formula	symmetry	method	volume [Å³/atom]	expt.
Nb₂RuNi	P4/mmm	MS-PBEl	14.8	-
Sc₂FeCuCo₄C₂	I4/mmm	SevenNet-l3i5 (machine-learned potential)	11.3	-
Ba₂ScO₄	I4/mmm	SevenNet-0 (machine-learned potential)	17.1	-
ReB2-type RuB₂	-	r2SCAN	8.9	RuB2 (Pmmn): volume 8.97 Å³/atom (diffraction)